Simulation summary

CsAu(IO3)4 (C2); r2SCAN; volume 18 Å³/atom; vs experiment: volume 17.16 Å³/atom (293 K, diffraction)
Sr–O in 10 nm of Ga17In19N36; HSE06 with charge correction, with the valence edge from PBE+U shifted to HSE06; level above the valence edge 0.3959 eV